Computed values

CaIrGa₃ [I4mm] by DFT-LDA → mean atomic volume 18.4 Å^3/atom
Sr₂ZnAl [R3m] by HISS+SOC → computed band gap 0.00 eV
manganese telluride (MnTe) [F4̄3m] by r2SCAN meta-GGA (remark: without LO-TO splitting) → top zone-centre optical mode 178 cm^-1 [experimental value: MnTe (F-43m): highest zone-centre phonon 190 cm⁻¹ (film, 17 K, Raman scattering)]
Hf₂RuTiO₈ [Cmmm] by N12 → magnetization M 0.17 μ_B/atom
TaRuRh2 [P4/mmm] by HSE06 hybrid DFT → elastic-constant Debye temperature TD 484.4 K
ZrNbCu₂Si₄ [P4mm] by DFT (PBEsol) → formation energy from the elements -0.57 eV/atom
Ba₂ZrNbO₆ [Fm3̄m], at a pressure of 4 GPa by DFT (PBEsol) → mean atomic volume 13.7 Å^3/atom
AgCuTl₂S₄ [I4̄2m] by DFT (PBEsol) → mean atomic volume 23.3 Å^3/atom
LaCuS2 [P3m1], +1.5% shear strain between [0001] and [1-100] by r2SCAN meta-GGA (remark: without LO-TO splitting) → top zone-centre optical mode 321 cm^-1
AgCNS [Pnnm] by M06-SX → computed band gap 3.64 eV [experimental value: AgCNS (C2/c): band gap 3.4 eV (powder, nanostructure, diffuse reflectance)]
vanadium disilicide (VSi₂) [Cmcm], fixed TiSi₂ cell by HSE06 hybrid DFT → computed band gap 0.00 eV [experimental value: unstrained VSi2 (P6222): band gap 0 eV (a metal, no gap)]
Ca₄TeSIBr [P2/m] by DFT (PBEsol) → formation energy from the elements -1.61 eV/atom
Cu₂CdSiSe₄ [I4̄2m] by HSE06 hybrid DFT → computed Eg (direct) 1.535 eV
Fr3AtI2Br3Cl3 [Cm] by r2SCAN meta-GGA → ε∞ (isotropic average) 3.406, long-wavelength refractive index n∞ averaged over polarisation directions 1.845
VCu₃ [Pm3̄m], fixed VIr₃ cell by PBEsol+DMFT → largest local d moment surviving at long times in the paramagnet 3.170 Bohr magnetons, largest unscreened (instantaneous) d-shell local moment 3.383 Bohr magnetons
tungsten ditelluride (WTe₂) [R3m] by rVV10 (remark: without LO-TO splitting) → top zone-centre optical mode 228 cm^-1
PbMgSSe [C2/m] by DFT (PBEsol) → speed of sound (shear waves, polycrystal) 2.230 km/s, elastic-constant Debye temperature TD 260.8 K
ReFePt [P3m1] by PET-OMat-S (machine-learned potential) (remark: not the ground state) → bulk elastic modulus 137 GPa
Ti2GaN [R3m] by MACE-MPA-0 (machine-learned potential) → Hill shear modulus 95.62 GPa, aggregate Young's modulus Y (VRH) 236.0 GPa, second-order elastic constant C11 269.7 GPa, second-order elastic constant C12 75.15 GPa, second-order elastic constant C13 85.54 GPa, second-order elastic constant C33 303.4 GPa
Li6PO5Cl [F-43m] by HSE06 hybrid DFT → computed band gap 7.19 eV
Lu₆TeO₁₂ [R3̄], fixed Y₆TeO₁₂ cell by HSE06 hybrid DFT (remark: without LO-TO splitting) → top zone-centre optical mode 696 cm^-1
Ca5Sb2OTe [P4/mmm] by r2SCAN meta-GGA → crystal density 3.966 g/cc, mean nearest-neighbour distance 2.791 Å, lattice parameter along the a axis 4.656 Å, lattice parameter c 11.34 Å, mean first-shell distance ⟨R⟩ for the Ca site 2.897 Å
B1 tantalum carbide by PET-MAD-S 1.6 (machine-learned potential) → mean atomic volume 11.1 Å^3/atom [experimental value: volume 11.04 Å³/atom (diffraction)]
Mg₇In [P6̄m2] by PET-MAD-S 1.6 (machine-learned potential) → mean atomic volume 22.5 Å^3/atom